## W2TeS3 (P6_3/mmc)
r2SCAN+rVV10 results
volume: 20 Å³ per atom

## Sr3Ge4Se (I4/mcm)
r2SCAN meta-GGA results
volume: 27 Å³ per atom

## Rb2C14Te3 (P1)
r2SCAN+rVV10 results
volume: 20 Å³ per atom

## calcium strontium orthosilicate (SrCaSiO4) (P2_1/c)
r2SCAN+rVV10 results
volume: 13 Å³ per atom
lab value: SrCaSiO4 (Pna21): volume 13.21 Å³/atom (diffraction)

## silver (Ag) (Cm), spin polarization neglected
r2SCAN+rVV10 results
volume: 18 Å³ per atom
lab value: Ag (Fm-3m): volume 17.06 Å³/atom (diffraction)

## Sc17SnSe18S18 (P1)
r2SCAN meta-GGA results
volume: 22 Å³ per atom

## Pb2AcIBrF5 (C2)
r2SCAN+rVV10 results
volume: 20 Å³ per atom

## Bi2WO6 (Aea2)
r2SCAN meta-GGA results
volume: 14 Å³ per atom
lab value: Bi2WO6 (Pca21): volume 13.53 Å³/atom (296 K, diffraction)

## half-Heusler HfPdSn
r2SCAN+rVV10 results
volume: 21 Å³ per atom
lab value: volume 20.83 Å³/atom (diffraction)

## Cd4SiTe6 (Cc)
r2SCAN+rVV10 results
volume: 32 Å³ per atom

## Lu3TaO7 (C222_1), spin polarization neglected
r2SCANh results
volume: 13 Å³ per atom

## Hf2TiNbC4 (P2/m)
r2SCAN meta-GGA results
volume: 12 Å³ per atom